Crystal  Symmetry  Case  Functional  Remark  Result  measured
rhombohedral GeSb2SeTe3  R3m  sheet, 1 layer  rVV10  doubtful  electron affinity 4.22 eV  -
rhombohedral GeTiO3  R-3  sheet, 2 layers  LDA  doubtful: the cells may differ in a second way, such as a distortion that only some of them made, so their differences needn't come from the stated change  theoretical smallest direct gap 1.542 eV  -
(100) tetragonal Sr2HfRuO6 surface  I4/m  11.2 Å film  r²SCAN  -  work function 4.28 eV  -
triclinic ordered Sb2Te2.5Se0.5  P1  neutral V_Te (site 1 of 5), 30-atom cell, from the pure elements  LDA  doubtful: it includes the strain energy of another functional's geometry  formation energy 1.40 eV  -
(100) orthorhombic RbO surface  Immm  12.5 Å film  HSE06@PBE  -  ionization potential 3.29 eV  -
rutile (TiO2)  -  (100) facet, 4.6 Å film  r²SCAN  -  ionization potential 8.33 eV  TiO2 (P42/mnm): ionisation energy = 7.67 eV (single crystal, (110) face, UPS work function plus XPS valence-band edge)
SiO2  -  (0001) film, about 7 Å thick  PBE+D3(BJ)  -  theoretical band gap 3.61 eV  -
tetragonal ZnTe  I-4m2  Cl_Te, under +1.2% of biaxial strain in the (001) plane, 6.25% Cl  PBE  -  theoretical widest gap near the Fermi level 0.883 eV; theoretical gap between filled and empty levels 0.000 eV  undoped ZnTe (cubic, F-43m): band gap = 2.2 eV (298 K)
trigonal GeS2  P3221  -  PBEsol  -  volume 22.7 Å³ per atom  GeS2 (I-42d): volume = 22.88 Å³/atom (diffraction)
(11-20) lonsdaleite Ge surface  -  6.0 Å film, hydrogen-capped  SCAN  -  ionization potential 5.09 eV  -
MnP-type PdSi  Pnma  -  LDA  doubtful: it includes the strain energy of another functional's geometry  formation energy -0.63 eV per atom  formation enthalpy = -0.299 eV/atom (298 K)
MgZnO2  Cm  Cu substituting for Zn (site 3 of 3), 16.7% Cu  PBEsol+U+D3  -  theoretical gap between filled and empty levels 1.187 eV  -